DFT results

Crystal; Space group; Case; Functional; Remark; Static dielectric constant ε_0; expt.
cubic Li1 Pt1 Ta1 Zn1; F4̄3m; -; PBEsol; doubtful; 29.9; -
monoclinic O5 Sc2 Sr2; C2/m; external pressure of 5 GPa; PBEsol; -; 15.3; -
CsSiS3; P-1; -1.5% uniaxial strain along [100]; r2SCAN; -; 7.6; -
Sr4HfGe3O12; P-1; -; r2SCAN; -; 24.4; -
post-perovskite magnesium metagermanate; Cmcm; ε_biax = +2% in the (010) plane; r2SCAN; -; 32.7; unstrained MgGeO3 (Pbca): static permittivity = 6.8 (polycrystal, microwave dielectric measurement)
LiAlSe2O8; C2/m; -; PBEsol; -; 11.3; -
cubic perovskite barium zirconate; -; under +1.5% shear between [110] and [001]; PBEsol; -; 75.7; unstrained BaZrO3 (Pm-3m): static permittivity = 43 (ceramic, at 1 MHz)
orthorhombic Ag2 As1 O8 P1 Sr2; Amm2; [010] axis strained uniaxially by -1%; r2SCAN; -; 11.1; -
Cs2KAlCl6; Fm-3m; -; r2SCAN; -; 6.8; -
Cs3Rb2CuSb2; R-3m; +1.5% shear strain between [0001] and [11-20]; PBEsol; -; 14.7; -
10H-zinc sulfide; P6₃mc; (0001) plane strained biaxially by -2.4%, remaining dimensions unchanged; r2SCAN; -; 8.0; unstrained ZnS (F-43m): static permittivity = 8.9 (300 K, oscillator fit to infrared reflectivity)
IrInS; Pmn21; -; PBEsol; doubtful; 32.2; -
tetragonal Al1 As2 Ga2 P1; I4̄m2; -; r2SCAN; -; 11.6; -
hexagonal ordered Ba₀.₅Ca₀.₅O; P6₃/mmc; -; PBEsol; -; 19.9; -
tetragonal As1 Cl5 Fr2; I4mm; ε_biax = +0.75% in the (001) plane; PBEsol; -; 7.0; -
MgLaCuP2; P3m1; -; PBEsol; doubtful; 22.0; -
tetragonal silver zinc phosphate; I4̄; ε_biax = -1.6% in the (001) plane; r²SCAN+D3(BJ); -; 6.6; -
trigonal K2 O6 Rb2 S1 Se1; P3m1; -; r²SCAN+D3(BJ); -; 6.9; -
SrZnOTe; P63mc; +1.5% biaxial strain in the (10-10) plane; r2SCAN; -; 11.3; -
monoclinic Au2 In2 S3 Se1; C2; -; PBEsol; doubtful; 15.2; -
trigonal As1 Ca1 Mg2 P1; P3m1; -; LDA; -; 15.2; -
monoclinic Be2 Se3 Te1 Zn2; Pm; ε_biax = -2% in the (100) plane; r2SCAN; -; 8.7; -
trigonal Cs1 F6 Rb1 Te1; P3; ε_biax = +0.5% in the (0001) plane; r2SCAN; -; 8.2; -
monoclinic Cd1 Cl1 I1 O2 Pb1 Sr1; Cm; in the unit cell of CaPbCdO₂ICl; r2SCAN; -; 13.2; -